According to PET-MAD-S 1.6 (machine-learned potential), Ga<sub>6</sub>As<sub>3</sub>P<sub>2</sub>Sb [Cm, No. 8] (+1% uniaxial strain along [001]) has an energy relative to the unstrained cell of 0.870 meV/atom and a uniaxial stress, positive in tension of 1.177 GPa.
At the mBJ level, PZT 50/50 [P4/mmm, No. 123] shows an onset of strong absorption (10 per μm) of 3.806 eV, a reflectance at 589 nm of 18.88 %, a refractive index at 589 nm of 2.536, an extinction coefficient at 589 nm of 0.000, a refractive index at 193 nm of 2.498 and an extinction coefficient at 193 nm of 1.538. When PbZr0.5Ti0.5O3 (alloy, P4mm) is measured, the refractive index is 2.54 (film, ellipsometry at 633 nm).
According to PBEsol+DMFT, NiSiP<sub>2</sub> [Ima2, No. 46] has a largest lasting moment of a d shell in the paramagnet of 0.112 μB, a largest instantaneous moment of a d shell of 1.032 μB and a mass enhancement of the quasiparticles of 1.215.
According to r2SCAN meta-GGA, In<sub>2</sub>BiSe [Fd-3m, No. 227] has a longitudinal speed of sound in a polycrystal of 2.979 km/s, a transverse speed of sound in a polycrystal of 1.287 km/s and an elastic Debye temperature of 142.8 K.
According to HSE06 hybrid DFT, CrInO<sub>4</sub> [P-3m1, No. 164] has a formation energy of -1.41 eV/atom.
At the HSE06+D3(BJ) level, Hf2S3Te [C2/m] (+2% uniaxial strain along [010], other dimensions held) shows a calculated smallest direct gap of 0.913 eV.
At the SCAN level, Ba2GaVO6 [Fm-3m] (on the lattice of Ba2GaNbO6) shows a calculated smallest direct gap of 1.686 eV.
At the DFT-LDA level, Bi<sub>4</sub>S<sub>2</sub>TeSeCl<sub>4</sub> [Cm, No. 8] (remark: doubtful) shows a hole mass (harmonic mean over directions) of 1.608 m_e.